Computed values

compound & symmetry & system & experiment & method & remark & result \\
\hline
InAlP$_{2}$ & P-4m2 & +2% (001) biaxial strain, out-of-plane dimension fixed & - & PET-OMAD-S (machine-learned potential) & - & energy relative to the unstrained cell 8.916 meV/atom; mean in-plane stress, positive in tension 3.014 GPa \\
Sn$_{2}$GeN$_{4}$ & P2$_{1}$/m & - & - & PET-OMAD-S (machine-learned potential) & - & formation energy 0.10 eV/atom \\
VW2NbS8 & Pmm2 & - & - & DFT-LDA & doubtful: it includes the strain energy of another functional's geometry & formation energy -1.09 eV/atom \\
SbSCl & Pnma & - & - & PET-MAD-S 1.6+D3(BJ) (machine-learned potential) & - & volume 25.3 Å³/atom \\
P$_{2}$Se$_{5}$ & Fdd2 & - & - & optB88-vdW & doubtful: the gap is so narrow that the bands may be inverted & electron effective mass 0.78 m_e \\
GdIn & Pm-3m & - & - & GGA-PBEsol & - & magnetic moment 3.60 μB/atom \\
2H-ZnSe & - & - & ZnSe (F-43m): shear modulus 28.9 GPa (polycrystal, ultrasonic pulse-echo overlap), Young's modulus 67 GPa (polycrystal, standard CVD) & PBE+D3(BJ) & - & shear modulus (Hill average) 26.69 GPa; Young's modulus (Hill average) 70.19 GPa; elastic constant C11 101.2 GPa; elastic constant C12 49.40 GPa; elastic constant C13 36.53 GPa \\
FeYAsS & P4/nmm & FM spin arrangement & - & WC & - & density of states within about 0.4 eV of the Fermi level 0.621 states/eV per atom; spin polarisation near the Fermi level -53.20 %; largest spin moment on one atom 1.781 μB \\